First-principles data

compound; space group; system; theory; remark; calculated band gap Eg [eV]; measured
hafnium sulfide (HfS₂); R3̄m; -1% [0001] uniaxial strain; vdW-DF-C09; -; 0.6; unstrained HfS2 (P-3m1): band gap = 2.06 eV (20 K, transmittance and thermoreflectance)
Hf-Nb compound HfNb₄; C2/m; -; r2SCAN+SOC; -; 0.0; -
NbAu3; P63/mmc; on the lattice of NbPd3; WC; -; 0.0; -
Ga₃AlAs₃Sb; R3m; +2.4% [0001]/[11̄00] shear strain; revTPSS; doubtful: the gap is so narrow that the bands may be crossed or inverted; 0.1; -